Calculated properties

When RbLuSe2 in R-3m is calculated with revPBE+D3, the softest optical mode frequency at q = 0 (negative if unstable) is 64.67 1/cm.
We ran PBEsol on tetragonal Bi2Fe2Rb in I4/mmm (FM) and found that its electronic DOS in a window of about ±0.4 eV centered on the Fermi energy is 0.525 states/eV per atom, its spin polarisation in the vicinity of the Fermi level is 0.85 % and its maximum local spin moment is 2.252 μB.
We ran r²SCAN on rhombohedral ordered Sc0.5Al0.5N in R-3m and found that its volume per atom is 9.8 Å^3/atom.
When hexagonal N2SiZn in P-6m2 is calculated with MACE-MPA-0 (machine-learned potential), the compression modulus is 207 GPa.
When a sheet of ordered AlSe0.5S0.5 (constrained to the Ga2SeS lattice) is calculated with PBEsol, the average nearest-neighbor distance is 2.394 Å, the distance between the outermost atomic planes is 4.802 Å and the avg. NN distance at the Al site (4 neighbors) is 2.441 Å.
When monoclinic S2SeSn4Te in C2/m is calculated with MACE-MPA-0 (machine-learned potential) (remark: without LO-TO splitting), the highest phonon wavenumber at q = 0 (without LO–TO splitting) is 163 1/cm.
When VTaSe4 in P-6m2 (spins alternating (10-10) planes) is calculated with PBE+D3(BJ), the total magnetic moment per atom is 0.00 μ_B/atom.
When tetragonal Li2Se2V in P-4m2 (under +6.75% shear between [001] and [100]) is calculated with r²SCAN, the electronic DOS in a window of about ±0.2 eV centered on the Fermi energy is 0.291 states/eV per atom, the spin polarisation in the vicinity of the Fermi level is 99.90 % and the maximum local spin moment is 2.573 μB.
When trigonal C6SiTa5 in P31m is calculated with PBEsol, the volume per atom is 12.4 Å^3/atom.
We ran GLLB-SC on 2H-CSi in P6_3mc and found that its calculated smallest direct gap is 5.501 eV. Experimentally, CSi (3C, F-43m) has a smallest direct gap of 5.8 eV (X5v-X1c critical point transition, assigned with band calculation, reflectivity).
When trigonal ordered Sn0.2Si0.8C in P3m1 (+0.8% (0001) biaxial strain) is calculated with GFN1-xTB (tight binding), the calculated smallest direct gap is 2.746 eV.
When NbVN2 in P-6m2 is calculated with PBEsol, the theoretical density is 7.464 g/cm3 and the average nearest-neighbor distance is 2.110 Å.
When Ge2SiN4 in R3m is calculated with r²SCAN, the directionally averaged hole effective mass (harmonic mean) is 0.693 m0.
We ran PBEsol on rhombohedral C5Hf4W in R-3m (uniaxial ε_[0001] = +2.4%, ε⊥ = 0) and found that its electronic DOS in a window of about ±0.2 eV centered on the Fermi energy is 0.193 states/eV per atom, its elastic strain energy is 10.70 meV atom⁻¹ and its applied uniaxial stress (σ > 0 for tension) is 12.18 GPa.
When rhombohedral CdS6Si2Zn in R3 is calculated with HSE06@PBE, the calculated band gap is 2.39 eV.
When hexagonal ordered In0.5Ga0.5Se in P6_3mc is calculated with PBE+D3, the softest optical mode frequency at q = 0 (negative if unstable) is 18.07 1/cm.
We ran SevenNet-0 (machine-learned potential) on SnZn3O4 in P3m1 (remark: without LO-TO splitting) and found that its highest phonon wavenumber at q = 0 (without LO–TO splitting) is 508 1/cm.
When MgZnO2 in P3m1 (-1% uniaxial strain along [0001]) is calculated with rigid-ion Morse (force field), the softest optical mode frequency at q = 0 (negative if unstable) is 140.0 1/cm.
When a sheet of In3GaS4 (+0.5% biaxial strain in its plane) is calculated with PBEsol (remark: doubtful), the electron affinity χ is 4.57 eV.
When Ti4CN3 in P4/mmm is calculated with PET-OMAD-S (machine-learned potential), the shear modulus (VRH average) is 174.7 GPa, the VRH Young's modulus is 431.2 GPa, the stiffness matrix element C11 is 495.9 GPa, the stiffness matrix element C12 is 202.8 GPa, the stiffness matrix element C13 is 116.5 GPa and the stiffness matrix element C33 is 571.5 GPa.
We ran PET-OMAD-S (machine-learned potential) on tetragonal AsLi2PPb in P4mm and found that its stiffness matrix element C44 is 6.17 GPa.
When orthorhombic NbS3TeW in Pmm2 is calculated with PBE+D3(BJ), the lattice parameter along the a axis is 3.296 Å, the lattice parameter b is 12.59 Å, the c-axis lattice parameter is 5.669 Å, the theoretical density is 7.066 g/cm3, the average nearest-neighbor distance is 2.476 Å and the smallest first-neighbour distance of tellurium is 2.722 Å.
We ran r²SCAN on tetragonal O3W in P4/nmm (remark: doubtful) and found that its average nearest-neighbor distance is 1.829 Å, its c-axis lattice parameter is 3.950 Å and its closest interatomic contact involving tungsten is 1.757 Å. Measurements on it find a = 5.25, c = 3.915 Å (tetragonal, above 700 °C).
When tetragonal CaHf2O6Sr in I-42m is calculated with r²SCAN, the calculated smallest direct gap is 4.806 eV.
We ran revPBE+D3(BJ) on cubic SeTe in F-43m and found that its formation energy from the elements is 0.60 eV per atom.
When cubic AlLiLu4Se8 in F-43m is calculated with PBEsol, the formation energy from the elements is -1.58 eV per atom.
When hexagonal B2Nb is calculated with LAK, the calculated band gap is 0.00 eV. In experiments on it, the band gap is 0 eV (a metal, no gap).
We ran PBE on WTi3O8 in C222 and found that its theoretical density is 5.224 g/cm3, its average nearest-neighbor distance is 1.956 Å, its lattice parameter along the a axis is 5.471 Å, its lattice parameter b is 9.667 Å, its c-axis lattice parameter is 5.475 Å and its avg. NN distance at the W site (6 neighbors) is 1.963 Å.
We ran PBE+U on GdPrIr2Al4 in Immm and found that its volume per atom is 20.6 Å^3/atom.
When orthorhombic CdCrO3 in Pnma is calculated with PBE+U, the lattice parameter along the a axis is 13.59 Å, the lattice parameter b is 3.816 Å and the c-axis lattice parameter is 5.277 Å.
When trigonal HfO6TaZr in P3m1 is calculated with MACE-MPA-0 (machine-learned potential), the formation energy from the elements is -3.25 eV per atom.
We ran vdW-DF-cx on a sheet of CsF and found that its ionization potential is 4.84 eV.